GaAl$_3$P$_3$Sb [Cm] by r2SCAN meta-GGA => V/N 22.5 Å^3/atom
ordered Sn$_{0.375}$Ge$_{0.625}$ [R3m] by GFN1-xTB (tight binding) => V/N 27.6 Å^3/atom
L12 Au$_3$Cu, (110) biaxial strain, ε = +1% by r2SCAN meta-GGA => V/N 16.2 Å^3/atom; vs measured: unstrained Au3Cu (Pm-3m): volume = 15.76 Å³/atom (diffraction)
Cu3Ir [I4/mmm] by HSEsol => V/N 12.1 Å^3/atom
Rb$_2$SeBr$_4$ [I4/mmm], (110) biaxial strain, ε = +2% by r2SCAN meta-GGA => V/N 39.4 Å^3/atom
AsSeI [P21/m] by MACE-MPA-0+D3(BJ) (machine-learned potential) => V/N 29.7 Å^3/atom; vs measured: AsSeI (P21/c): volume = 30.09 Å³/atom (diffraction)
Zr$_3$AgAl$_3$Si$_2$ [P$\bar{6}$2m] by HSE06 hybrid DFT => V/N 17.3 Å^3/atom
AlB3N4 [Cm] by vdW-DF-C09 => V/N 8.5 Å^3/atom
Mo4Ag [I4/m] by EAM (force field) => V/N 16.2 Å^3/atom
InGa$_3$Sb$_3$As [Pmm2], under uniaxial strain of +1.5% in the [100] direction by r2SCAN meta-GGA => V/N 28.9 Å^3/atom
InS [Pnnm], -3.6% biaxial strain in the (100) plane by r2SCAN meta-GGA => V/N 24.8 Å^3/atom; vs measured: unstrained InS (Pnnm): volume = 23.29 Å³/atom (diffraction)
AgInCl4 [I-4] by r2SCAN meta-GGA => V/N 30.3 Å^3/atom
LaCrSi2 [Cmcm] by SevenNet-0 (machine-learned potential) (remark: not the ground state) => V/N 19.1 Å^3/atom
PtBiTe [Pmn21] by r2SCAN meta-GGA => V/N 26.4 Å^3/atom
MgSeO$_4$ [I$\bar{4}$], (001) biaxial strain, ε = -0.75% by SevenNet-l3i5+D3(BJ) (machine-learned potential) => V/N 18.1 Å^3/atom
B$_4$AlN$_2$As$_3$ [R3m] by r2SCAN meta-GGA => V/N 11.7 Å^3/atom
SO2 [P212121], at 2 GPa by vdW-DF-C09 => V/N 13.8 Å^3/atom; vs measured: SO2 (Aea2) at ambient pressure: volume = 18.45 Å³/atom (143 K, diffraction)
ScInW2O8 [P-3m1] by HSE06 hybrid DFT => V/N 18.6 Å^3/atom
ordered Mg$_{0.75}$Zn$_{0.25}$O [Pmm2], (001) biaxial strain, ε = -1.5% by PET-OMat-S (machine-learned potential) => V/N 11.3 Å^3/atom
Sn$_2$Bi$_2$Te$_2$S$_3$ [Cm] by r2SCAN meta-GGA => V/N 31.3 Å^3/atom
TiTaCu$_4$ [Immm] by HSE06 hybrid DFT => V/N 13.4 Å^3/atom
CsRbTe [P4/nmm], (001) biaxial strain, ε = -1.5% by PET-MAD-S 1.6 (machine-learned potential) => V/N 54.3 Å^3/atom
Li$_2$BaSrSb$_2$ [P$\bar{3}$m1] by N12 => V/N 28.7 Å^3/atom
ordered Si$_{0.125}$Ge$_{0.875}$ [P$\bar{4}$m2], under uniaxial strain of -3% in the [110] direction by HISS => V/N 21.8 Å^3/atom